Simulation summary

compound, symmetry, case, method, volume [Å³/atom], measured
Ta6VSiC4, P-6m2, -, PET-OMat-S (machine-learned potential), 13.1, -
TiNbCN, R3m, -, rev-vdW-DF2, 10.5, -
In6NP2As3, P3m1, -, GFN1-xTB (tight binding), 25.5, -
lithium tellurate, Cmcm, -, MACE-MPA-0 (machine-learned potential), 12.3, Li2TeO4 (P4122): volume 10.82 Å³/atom (diffraction)
TiMo2C3, P-6m2, -, GGA-PBE, 10.5, -
La2CuIn, P4/mmm, -, GGA-PBE, 27.7, -
Heusler MnNi2Al, -, -3% uniaxial strain along [001], GGA-PBEsol, 11.6, -
C54 titanium disilicide, Fddd, at 4 GPa, GGA-PBEsol, 13.4, TiSi2 (Fddd) at ambient pressure: volume 14.14 Å³/atom (diffraction)
MnFeCo, I4mm, -, MEAM (force field), 11.6, -
ordered BiIn0.5Ga0.5O3, P-6m2, -, SevenNet-0+D3(BJ) (machine-learned potential), 14.5, -
PbZnS2, R-3m, at 6 GPa, PW91, 19.8, -
NbW3S2Se6, P3m1, -, rev-vdW-DF2, 20.2, -
ordered In0.5Ga0.5AlSe3, R3, -1.2% biaxial strain in the (0001) plane, optB88-vdW, 22.7, -
anatase TiO2, I41/amd, at 3 GPa, GGA-PBEsol, 11.2, TiO2 (I41/amd) at ambient pressure: volume 11.17 Å³/atom (diffraction)
SrAlSnH, P3m1, -, GGA-PBEsol, 21.5, -
InAlS3, R32, -, MACE-MPA-0 (machine-learned potential), 20.0, -